Calculated properties

Q: What does r2SCAN meta-GGA give for SrO₂ in Immm (-2% uniaxial strain parallel to [100])?
A: The mean atomic volume is 15.2 Å³ per atom.
In experiments on unstrained SrO2 (I4/mmm), the volume is 13.76 Å³/atom (diffraction).

Q: What does revM11 give for wurtzite BeO in P6₃mc (+1.2% uniaxial strain parallel to [1-100])?
A: The computed minimum direct band gap is 15.61 eV.
When unstrained BeO (P63mc) is measured, the band gap is 10.4 eV.

Task: estimate the HISS result for Rb₂TeO₃ in P321 (-1.5% biaxial strain parallel to (0001)).
Answer: mean atomic volume 22.5 Å³ per atom
In the lab, unstrained Rb2TeO3 (C2/m) shows a volume of 22.73 Å³/atom (diffraction).

Q: What does DFT (PBEsol) give for CaLa₂Cu in R-3m?
A: The density of electronic states g(E) within roughly 0.2 eV on either side of the Fermi level is 1.324 states/eV per atom, the avg. Fermi velocity v_F is 1.961 10⁵ m/s, the VRH shear modulus G is 7.64 GPa, the polycrystalline Young's modulus (Hill) is 20.72 GPa, the stiffness matrix element C11 is 35.88 GPa and the stiffness matrix element C12 is 16.05 GPa.